{"formula": "ZrSiGeO6", "sg": "P2", "xc": "HSE06@PBE", "computed band gap [eV]": 6.26}
{"formula": "trigonal BeCdNCl", "sg": "P3m1", "xc": "LDA", "electron effective mass [electron masses]": 0.22}
{"formula": "α-quartz SiO2", "case": "under uniaxial strain of +2% in the [11-20] direction", "xc": "HSE06@PBE", "computed band gap [eV]": 7.60, "experiment": "unstrained SiO2 (quartz, P3121): band gap = 9.0 eV (approximate)"}
{"formula": "tetragonal In2GaAlP4", "sg": "P-4m2", "case": "under biaxial strain of +0.5% in the (001) plane", "xc": "GLLB-SC", "computed band gap [eV]": 2.29, "experiment": "unstrained Al0.25Ga0.25In0.5P (alloy, F-43m): band gap = 2.25 eV (disordered alloy, at direct-indirect crossover composition)"}
{"formula": "rhombohedral CGe2Si7", "sg": "R3m", "xc": "PBE", "formation energy [eV per atom]": 0.21}
{"formula": "monoclinic NiWO4", "sg": "P2/c", "case": "under uniaxial strain of +1% in the [100] direction", "xc": "PBEsol", "remark": "not the ground state", "lowest optical phonon at the zone centre (negative if imaginary) [cm⁻¹]": 97.38}
{"formula": "ZrTaSi2", "sg": "Pmmm", "xc": "PBE", "density of states within about 0.2 eV of the Fermi level [states/eV per atom]": 0.531}
{"formula": "NbSn3S6Se2", "sg": "Cm", "xc": "PBEsol", "formation energy [eV per atom]": -0.52}
{"formula": "orthorhombic In2GaN3", "sg": "Imm2", "xc": "PBEsol", "lowest optical phonon at the zone centre (negative if imaginary) [cm⁻¹]": 104.5}
{"formula": "Au2InGaO4", "sg": "C2/m", "case": "-3% uniaxial strain along [001], other dimensions held", "xc": "rVV10+SOC", "computed band gap [eV]": 0.00}
{"formula": "cubic Si3C5", "sg": "P-43m", "case": "-2.25% biaxial (001) strain at constant perpendicular cell length", "xc": "Tersoff (force field)", "remark": "without LO-TO splitting", "highest zone-center phonon [cm⁻¹]": 2571}
{"formula": "WC-type TaAs", "xc": "LDA (VWN)", "density of states within about 0.2 eV of the Fermi level [states/eV per atom]": 0.146}
{"formula": "Ba3Si6N4O9", "sg": "P3", "case": "-1.5% biaxial strain in the (0001) plane", "xc": "PBEsol", "energy relative to the unstrained cell [meV/atom]": 4.717, "mean in-plane stress, positive in tension [GPa]": -3.367}
{"formula": "SnSi13", "sg": "R3", "xc": "r2SCAN", "electron effective mass [electron masses]": 0.26}
{"formula": "rhombohedral AuAg2PdIn", "sg": "R3m", "xc": "LDA (VWN)", "computed band gap [eV]": 0.00}
{"formula": "rhombohedral LiAgTaNbO6", "sg": "R3", "xc": "r2SCAN", "computed smallest direct gap [eV]": 2.397}
{"formula": "gamma-Ge3N4", "sg": "Fd-3m", "xc": "r2SCAN", "lowest optical phonon at the zone centre (negative if imaginary) [cm⁻¹]": 155.2, "mean electronic relative permittivity": 6.312, "long-wavelength refractive index (mean over directions)": 2.512, "birefringence (extraordinary less ordinary index)": 0.000, "experiment": "refractive index = 2.4 (Brillouin scattering combined with laser ultrasonics)"}
{"formula": "orthorhombic BaPbTi2O6", "sg": "Amm2", "xc": "PBEsol+U", "remark": "doubtful", "hole mass (harmonic mean over directions) [m_e]": 1.315}
{"formula": "TaNbP2", "sg": "C2", "xc": "PBE", "formation energy [eV per atom]": -1.01}
{"formula": "rhombohedral NaLiNb2O6", "sg": "R3", "case": "under uniaxial strain of -2.4% in the [0001] direction, other dimensions fixed", "xc": "PBEsol", "hole mass (harmonic mean over directions) [m_e]": 2.485, "energy relative to the unstrained cell [meV/atom]": 4.605, "uniaxial stress, positive in tension [GPa]": -5.194}
{"formula": "hexagonal CoBi", "sg": "P63/mmc", "xc": "LDA", "computed band gap [eV]": 0.00, "experiment": "CoBi (phase not stated): band gap = 0 eV (a metal, no gap)"}
{"formula": "monoclinic Pt2Ni2GeSi3", "sg": "Pm", "xc": "PBEsol", "volume [Å³ per atom]": 13.9}
{"formula": "rhombohedral Hf2Zr2N3", "sg": "R3m", "case": "under biaxial strain of -0.75% in the (10-10) plane", "xc": "PBE", "computed band gap [eV]": 0.00}
{"formula": "monoclinic BaSrTi2O6", "sg": "Cm", "case": "under uniaxial strain of -1% in the [100] direction", "xc": "PBEsol", "lattice constant a [Å]": 5.539, "lattice constant b [Å]": 5.572, "lattice constant c [Å]": 7.965, "density [g/cm³]": 5.630, "mean distance to the nearest neighbour [Å]": 2.061, "shortest distance from Sr to its first shell of neighbours [Å]": 2.673}
{"formula": "orthorhombic Ga3Al3Sb4As2", "sg": "Pmm2", "xc": "PET-OMat-S (machine-learned potential)", "bulk modulus [GPa]": 51}
{"formula": "WS2", "case": "two-dimensional structure, strained -1% along both in-plane axes", "xc": "GFN1-xTB (tight binding)", "computed smallest direct gap [eV]": 2.341}
{"formula": "monoclinic ordered Hf0.5Zr0.5O2", "sg": "P21/m", "case": "-1.5% biaxial (010) strain at constant perpendicular cell length", "xc": "PBE", "energy relative to the unstrained cell [meV/atom]": 6.742, "mean in-plane stress, positive in tension [GPa]": -6.086}
{"formula": "monoclinic CoPtPdNi", "sg": "Pm", "xc": "PBEsol", "volume [Å³ per atom]": 12.8}
{"formula": "Zr4In2BO", "sg": "P-3m1", "case": "on the lattice of Ti4In2BO", "xc": "PBEsol", "density of states at the Fermi level [states/eV per atom]": 0.494}
{"formula": "monoclinic Ga3PAs2", "sg": "Cc", "case": "under biaxial strain of +0.75% in the (010) plane", "xc": "r2SCAN", "longest distance from P to its first shell of neighbours [Å]": 2.393, "strain normal to the (010) plane [%]": -0.367}
{"formula": "NaCl-type SrSe", "case": "under uniaxial strain of +2.4% in the [001] direction, other dimensions fixed", "xc": "GLLB-SC", "computed smallest direct gap [eV]": 4.875, "experiment": "unstrained SrSe (NaCl type, Fm-3m): smallest direct gap = 4.47 eV (single crystal, 2 K, direct gap at X point)"}
{"formula": "La3ScO6", "sg": "R3", "xc": "SevenNet-l3i5 (machine-learned potential)", "lowest optical phonon at the zone centre (negative if imaginary) [cm⁻¹]": 106.7}